- Pb3ZrTi2O9 (space group Pmm2, #25), N-on-O substitution (NO), 1c position, (x, y, z) = (0.5, 0, 0.65): r²SCAN with HSE06 band edges (+3/+2) thermodynamic transition level above the valence band edge 0.27 eV, (+3/+2) thermodynamic transition level below the conduction band edge 3.12 eV
- WOF4 (space group I4, #79), O-site vacancy (VO), Δμ at the growth limit of lowest defect ΔHf: r²SCAN+rVV10 with HSE06 band edges (remark: further charges may be stable) energy of formation for net charge +2 with the electron chemical potential at the VBM -6.89 eV, energy of formation for net charge +1 with the electron chemical potential at the VBM -3.72 eV
- MgInGaF6 (space group P312, #149), (0001) face, outermost layer half a layer of In, subsurface 3 F: r2SCAN meta-GGA theoretical E_gap at the surface 4.14 eV
- monoclinic ZrO2, F–Al defect pair (FO–AlZr): r2SCAN meta-GGA association energy for (Al_Zr–F_O)^{+1} from Al_Zr^{0} + F_O^{+1} (positive = bound) 0.24 eV, association energy for (Al_Zr–F_O)^{0} from Al_Zr^{-1} + F_O^{+1} (positive = bound) 0.58 eV
- AgGa2AsSe2 (space group I-4m2, #119), N-on-Se substitution (NSe): r²SCAN+rVV10 with HSE06 band edges number of unpaired electrons per defect of charge 0 1, number of unpaired electrons per defect of charge -1 0.00
- NbS3 (space group P21/c, #14), Cl-on-S substitution (ClS), lattice site 4e (0.13, 0.07, 0.92), growth environment where the defect forms most readily: r²SCAN+rVV10 with HSE06 band edges defect formation energy with EF halfway between the VBM and CBM 1.13 eV
- Li6NBr3 (space group Ibca, #73), Br self-interstitial (Br_i), Δμ at the growth limit of lowest defect ΔHf: r²SCAN with HSE06 band edges energy of formation for net charge +1 with the electron chemical potential at the VBM 2.15 eV, energy of formation for net charge 0 with the electron chemical potential at the VBM 3.22 eV, energy of formation for net charge -1 with the electron chemical potential at the VBM 4.44 eV
- BeSiAsP (space group Cc, #9), (010) face, outermost layer BeP, subsurface SiAs, from the bulk band edges: r2SCAN meta-GGA electron affinity 4.21 eV
- β-Li3BN2, N-on-B antisite (NB): r²SCAN with HSE06 band edges number of unpaired electrons per defect of charge +2 0.00, number of unpaired electrons per defect of charge +1 1, number of unpaired electrons per defect of charge 0 0.00, number of unpaired electrons per defect of charge -1 1, number of unpaired electrons per defect of charge -2 2, number of unpaired electrons per defect of charge -3 1
- zinc-blende ZnS (space group F-43m), vacancy of Zn next to interstitial H: HSE06 hybrid DFT metastable (0/-1) thermodynamic transition level above the valence band edge 0.40 eV, metastable (0/-1) thermodynamic transition level below the conduction band edge 2.98 eV
- CaMoO3 (space group Pnma), (100) surface, ending in 2 O over Ca: r2SCAN meta-GGA surface energy 1.44 J/m2
- Pt2SnS6 (space group C2/m), Sb on Sn's site: r²SCAN+rVV10 with HSE06 band edges full width at half maximum of the emission band at room temperature for hole capture at charge 0 0.26 eV
- PKU-5 (Al4B6O15), interstitial O: r²SCAN with HSE06 band edges photoluminescence linewidth at room temperature for recombination of a conduction-band electron with the defect in charge state -1 1.02 eV
- skippenite (Bi2TeSe2) (space group R-3m, #166), Te-on-Se antisite (TeSe): HSE06 hybrid DFT (+2/0) thermodynamic transition level above the valence band edge 0.17 eV, (+2/0) thermodynamic transition level below the conduction band edge 1.03 eV
- CsNdP4O12 (space group P21, #4), (10-1) face, outermost layer half a layer of O, subsurface 2 O, half a layer of O and NdP: r2SCAN meta-GGA (remark: 4f levels left out) height of occupied surface states above the valence-band maximum (VBM) 0.69 eV, depth of empty surface states below the conduction band minimum 0.26 eV, isotropic part of the surface stress tensor (positive for tension) 0.2 N/m
- TiCu2 (space group Cmcm, #63), (110) face, outermost layer Cu, subsurface Ti: r2SCAN meta-GGA work function 3.76 eV
- Ba3(BO3)P (space group P63/mmc, #194): r2SCAN meta-GGA volume per atom 22.4 Å³/atom; vs experiment: volume = 22.13 Å³/atom (diffraction)
- Na2BeSiO4 (space group P21/c, #14), O-site vacancy (VO), crystallographic site 4e, x/a = 0.06, y/b = 0.24, z/c = 0.38: r²SCAN with HSE06 band edges (remark: further charges may be stable) (+2/+1) thermodynamic transition level above the valence band edge 2.77 eV, (+2/+1) thermodynamic transition level below the conduction band edge 3.76 eV, (+1/0) thermodynamic transition level above the valence band edge 3.07 eV, (+1/0) thermodynamic transition level below the conduction band edge 3.46 eV
- Al2P2Se6 (space group R3, #146): r²SCAN+rVV10 E_exfol 17.8 meV Å⁻², E_exf 64 meV per atom, exfoliation energy relative to a lower-energy bulk stacking 20.0 meV Å⁻², electrostatic potential step across the monolayer 0.45 eV
- monoclinic Bi4Ti3O12, Pb-on-Bi substitution (PbBi), position 2a, x/a = 0.45, y/b = 0.25, z/c = 0.74: DD-RSH-CAM (+1/-1) thermodynamic transition level above the valence band edge 1.41 eV, (+1/-1) thermodynamic transition level below the conduction band edge 2.98 eV
- zinc-blende GaAs (space group F-43m), In on Ga's site next to Zn on Ga's site: HSE06 hybrid DFT association energy for p-type limit, EF = Ev (positive = bound) 0.00 eV, association energy for EF = Ev + Eg/2 (positive = bound) 0.00 eV, association energy for n-type limit, EF = Ec (positive = bound) 0.00 eV, association energy for neutral defects (positive = bound) 0.00 eV
- BaIr2P2 (space group I4/mmm, #139), (001) face, outermost layer half a layer of Ba, subsurface P: r2SCAN meta-GGA work function 1.64 eV
- beta-Ga2O3, Zn–Sn defect pair (ZnGa–SnGa): HSE06 hybrid DFT association energy for Fermi level at the host's own trapped hole's level (positive = bound) -0.29 eV, association energy for EF = Ev + Eg/2 (positive = bound) 0.48 eV, association energy for n-type limit, EF = Ec (positive = bound) 0.48 eV, association energy for neutral defects (positive = bound) 3.69 eV
- Mn7ZnN2 (space group P4/mmm, #123), (101) face, outermost layer half a layer of MnZn, subsurface Mn2N: r2SCAN meta-GGA surface energy 1.78 J/m2
- Cu2ZnGeTeS3 (space group Cm, #8), (20-1) face, outermost layer Ge, subsurface 2 S, from the bulk band edges: r2SCAN meta-GGA VBM depth below vacuum 5.30 eV
- In2GeS4 (space group C2/m, #12), (110) face, outermost layer half a layer of Ge, subsurface S: r2SCAN meta-GGA theoretical E_gap at the surface 0.77 eV
- MgHf2In3 (space group Cmmm, #65), (110) face, outermost layer In, subsurface Hf: r2SCAN meta-GGA work function 4.17 eV
- Cu2WO4 (space group P-1, #2), (010) face, outermost layer half a layer of O, subsurface half a layer of O and CuW, from the bulk band edges: r2SCAN meta-GGA VBM depth below vacuum 5.99 eV
- Zr4NbC5 (space group I4/mmm, #139), (001) face, outermost layer ZrC, subsurface ZrC and NbC: r2SCAN meta-GGA surface energy 1.69 J/m2
- c-BN, Si–S defect pair (SiB–SN): PBE0 association energy for (S_N–Si_B)^{+2} from S_N^{+1} + Si_B^{+1} (positive = bound) -2.12 eV, association energy for (S_N–Si_B)^{+1} from S_N^{+1} + Si_B^{0} (positive = bound) -0.54 eV, association energy for (S_N–Si_B)^{0} from S_N^{+1} + Si_B^{-1} (positive = bound) 0.43 eV
- Sr2Au3GaAl4 (space group P-4m2, #115), (100) face, outermost layer SrAu2Al2, subsurface SrAuGaAl2: r2SCAN meta-GGA work function 3.77 eV
- Zr6InSn (space group P-6m2, #187), (10-11) face, outermost layer 2 Zr, subsurface 2 Zr and ZrIn: r2SCAN meta-GGA work function 3.50 eV